Ti2Nb4C3 (space group P-3m1)
functional: hybrid DFT (HSE06)
ΔHf: -0.68 eV atom⁻¹

In2AlP2As (space group I-4m2, #119), at p = 3 GPa
functional: DFT (PBEsol)
lowest Γ-point phonon frequency excluding acoustic modes (imaginary reported as negative): 47.13 cm-1
lattice thermal conductivity at 300 K, averaged over x, y and z: 16.29 W/m·K
κL perpendicular to c at 300 K: 18.80 W/m·K
lattice thermal conductivity (κxx + κyy + κzz)/3 at 300 K with one isotope per element: 16.31 W/m·K

chalcopyrite CuGaTe2, uniaxial strain ε = +1.5% along [001]
functional: DFT (r2SCAN)
E_strain: 0.958 meV atom⁻¹
stress along the uniaxial loading direction (positive for tension): 0.758 GPa

NbIrIn (space group P-62m)
functional: MS2
calculated energy gap: 0.00 eV

SiS2 (space group Ibam, #72), at p = 6 GPa
functional: HSE06+D3(BJ)
average volume per atom: 19.0 Å³/atom
lab value: SiS2 (I-42d) at ambient pressure: volume = 21.34 Å³/atom (diffraction)

SrTiPt2In (space group I-4m2, #119), in the SrTiPt2Al lattice
functional: hybrid DFT (HSE06)
N(E) within ~0.2 eV of EF: 0.715 states/eV per atom

PbGe3C2 (space group P3m1), at 5 GPa
functional: HISS
average volume per atom: 16.5 Å³/atom

YCu4Zn2 (space group I4/mmm)
functional: SevenNet-0 (machine-learned potential)
bulk modulus B: 104 GPa

In2Au3Sb5 (space group R3m, #160)
functional: DFT-LDA
N(E) within ~0.2 eV of EF: 0.556 states/eV per atom

VW2Mo5 (space group I4/mmm, #139)
functional: DFT (r2SCAN)
N(E) within ~0.2 eV of EF: 0.469 states/eV per atom

alpha-SrSiO3 (space group C2/c, #15), under biaxial strain of +3.6% in the (001) plane, other dimensions fixed
functional: DFT (PBEsol)
static k value: 9.7
lab value: unstrained SrSiO3 (C2/c): static permittivity = 7 (approximate value)

CdB2O4 (space group Cccm)
functional: SevenNet-l3i5 (machine-learned potential)
remark: without LO-TO splitting
highest optical phonon frequency at Γ: 1109 cm-1

K3Ag3AsP (space group R3m, #160)
functional: DFT (PBEsol)
average volume per atom: 26.2 Å³/atom

ScNiC2 (space group Amm2, #38)
functional: DFT (PBEsol)
bulk modulus B: 187 GPa

Pb5Ge2S5Se2 (space group R3m, #160)
functional: AM05
average volume per atom: 24.6 Å³/atom

Rb2Ra2S2O (space group Cm, #8)
functional: DFT (PBEsol)
polycrystalline shear wave velocity: 1.359 km/s
Debye temperature from elastic constants: 134.8 K

LiCu2N2 (space group I4/mmm, #139)
functional: PET-OMat-S (machine-learned potential)
average volume per atom: 9.6 Å³/atom

YRhTe (space group F-43m, #216), under biaxial strain of -2.4% in the (111) plane, other dimensions fixed
functional: r²SCAN0
calculated energy gap: 1.83 eV

Ti2Se (space group P63/mmc)
functional: PET-OMAD-S (machine-learned potential)
remark: without LO-TO splitting
highest optical phonon frequency at Γ: 328 cm-1

MgO2 (space group Pa-3), -1.5% biaxial strain in the (001) plane
functional: DFT (r2SCAN)
lowest Γ-point phonon frequency excluding acoustic modes (imaginary reported as negative): 222.8 cm-1
mean high-frequency relative permittivity: 2.853
directionally averaged long-wavelength refractive index: 1.689

Sr2MnO2F2 (space group I4/mmm, #139)
functional: MACE-MPA-0 (machine-learned potential)
remark: not the ground state; doubtful: it relaxed to a cell whose proportions differ from the given one's by over 8%
second-order elastic constant C44: 28.84 GPa
νH: 0.270
polycrystalline longitudinal elastic wave velocity vl: 5.156 km/s
polycrystalline shear wave velocity: 2.893 km/s
Debye temperature from elastic constants: 383.4 K

Ta2W4Ru (space group R-3m)
functional: DFT (PBEsol)
ΔHf: -0.09 eV atom⁻¹

AgTlGeCl6 (space group P312, #149)
functional: SevenNet-l3i5 (machine-learned potential)
ΔHf: -0.80 eV atom⁻¹

orthorhombic InS (space group Pnnm)
functional: DFT (PBEsol)
calculated energy gap: 0.80 eV
lab value: band gap = 1.9 eV (orthorhombic)